Computed values

r2SCAN+rVV10 gives tetradymite (Bi2STe2) a volume of 31.9 Å³ per atom. Measurements on it find a volume of 32.29 Å³/atom (diffraction).
vdW-DF-cx gives orthorhombic caesium lead bromide (Pnma, No. 62) a computed band gap of 2.87 eV.
HSE06+D3 predicts that TeSe (P1) (+1% uniaxial strain along [100]) has a lattice constant a of 4.480 Å, a lattice constant b of 4.514 Å, a lattice constant c of 10.69 Å, a density of 5.413 g/cm³, a mean distance to the nearest neighbour of 2.507 Å and a shortest distance from Se to its first shell of neighbours of 2.375 Å.
EAM (force field) predicts that Ag7Cu (Fm-3m, No. 225) ((100) in-plane biaxial strain of +2%) has an energy relative to the unstrained cell of 6.311 meV/atom and a mean in-plane stress, positive in tension of 3.052 GPa.
r2SCAN+rVV10 predicts that La2SbSe (Fd-3m, No. 227) ((001) in-plane biaxial strain of +2.4%) has a density of states within about 0.4 eV of the Fermi level of 0.472 states/eV per atom.
DFT-PBEsol predicts that IrIn3O6 (R-3, No. 148) has a volume of 12.7 Å³ per atom.
LDA+SOC predicts that GaWNbC (Pm, No. 6) has a density of states within about 0.2 eV of the Fermi level of 0.457 states/eV per atom.
rev-vdW-DF2 gives F (I4/m) a volume of 15.3 Å³ per atom.
DFT (LDA) predicts that AlIn2As3 (I4/mmm, No. 139) (lattice parameters set to In2GaAs3 values) has a density of states within about 0.2 eV of the Fermi level of 0.523 states/eV per atom.
DFT-HSE06 gives GaNiHf (P-62m, No. 189) ((0001) in-plane biaxial strain of +3%) a density of states within about 0.2 eV of the Fermi level of 0.269 states/eV per atom.
TASK predicts that C17H22B10 (P-1, No. 2) (at p = 0.5 GPa) has a computed band gap of 2.39 eV.
SOGGA predicts that Pd8Co3 (C2/m, No. 12) has a density of states within about 0.4 eV of the Fermi level of 1.245 states/eV per atom, a spin polarisation near the Fermi level of -53.61 % and a largest spin moment on one atom of 2.037 μB.
mBEEF gives Mo3NbTa2 (R-3m, No. 166) a density of states within about 0.2 eV of the Fermi level of 0.705 states/eV per atom.
DFT-r2SCAN gives InAu (P2_1/m, No. 11) a volume of 21.3 Å³ per atom.
rMS-RPBEl predicts that PbPtMgLi (F-43m, No. 216) has a density of states within about 0.2 eV of the Fermi level of 0.267 states/eV per atom and a mean Fermi velocity of 9.617 10⁵ m/s.
OFR2 gives CuRuCaSi2 (I-4m2, No. 119) ((001) in-plane biaxial strain of -0.5%) a volume of 16.1 Å³ per atom.